Simulation summary

Within r2SCAN+D3(BJ), TiPSe4 (space group P2/m) is found to have a volume of 21.9 Å³ per atom.
Within PBEsol, Ti5Se4 (space group I4/m) is found to have a volume of 17.5 Å³ per atom.
Within r2SCAN, ZnSe (space group P42/mnm) is found to have a volume of 23.9 Å³ per atom. In experiments on ZnSe (F-43m), the volume is 22.55 Å³/atom (diffraction).
Within MACE-MPA-0 (machine-learned potential), ordered NiGe0.5Si0.5 (space group Pmc21) is found to have a volume of 12.9 Å³ per atom.
Within r2SCAN, Cs2TaBr4I2 (space group I4/mmm) is found to have a volume of 38.7 Å³ per atom.
Mn12Si3Ge (space group Pm-3m) was studied in PBEsol (remark: doubtful), where its volume equals 10.9 Å³ per atom.
CaNb2O6 (space group C2/m) was studied in r2SCAN, where its volume equals 13.8 Å³ per atom. Experimentally, CaNb2O6 (Pbcn) has a volume of 12.41 Å³/atom (diffraction).
TiTaPt2AlCu3 (space group Pmm2) was studied in PET-OMat-S (machine-learned potential), where its volume equals 14.5 Å³ per atom.
Within MACE-MPA-0+D3(BJ) (machine-learned potential), Cd2Zn6SeSTe6 (space group Cm) is found to have a volume of 28.2 Å³ per atom.
WSnS2Te2 (space group Cm) was studied in r2SCAN+rVV10, where its volume equals 25.1 Å³ per atom.
Sc4RhInGa2 (space group R-3m) was studied in r2SCAN, where its volume equals 19.1 Å³ per atom.
Zr5CdPb3 (space group P63/mcm) was studied in BEEF-vdW, where its volume equals 23.3 Å³ per atom.
Within r2SCAN, Ag4Al3GaS8 (space group C2) is found to have a volume of 21.2 Å³ per atom.
Within r2SCAN, AlB2SbAs2 (space group Cm) (remark: doubtful: it relaxed to a cell whose proportions differ from the given one's by over 8%) is found to have a volume of 18.0 Å³ per atom.
AlBP2 (space group Pmn21) was studied in MACE-MPA-0 (machine-learned potential), where its volume equals 15.7 Å³ per atom.
Within PET-OMat-S (machine-learned potential), YBiS (space group P4/nmm) is found to have a volume of 25.9 Å³ per atom.